Calculated properties

MgCdZnTe3 in P3m1, (11-20) facet, 4.5 Å film by PBE → surface energy γ 0.2 J/m2
MnP-type PdSi in Pnma by LDA → cell volume per atom 14 Å^3/atom [observed: volume = 14.51 Å³/atom (diffraction)]
B20 PtAl in P213, (001) facet, 9.8 Å film by PBE → surface energy γ 1.4 J/m2
Sc2CO in P-6m2, (11-20) facet, 7.5 Å film by PBE → electron affinity χ 2.5 eV
YCo2Ge2 in I4/mmm by PBEsol → cell volume per atom 15 Å^3/atom
ordered Sn0.5Ge0.5 in R-3m, (0001) facet, 21.5 Å film, hydrogen-capped by r2SCAN (remark: doubtful: it includes the strain energy of another functional's geometry) → excess energy per unit surface area vs. the bulk and free H2 molecules 0.433 J/m2
Pb3Sn2S5 in C2/m, (010) facet, 8.4 Å film by HSE06 → electron affinity χ 3.2 eV
2H-aluminium nitride, (11-20) facet, 7.8 Å film by r2SCAN → calculated band-gap energy 3.2 eV [observed: bulk AlN (2H, P63mc): band gap = 6.2 eV (300 K)]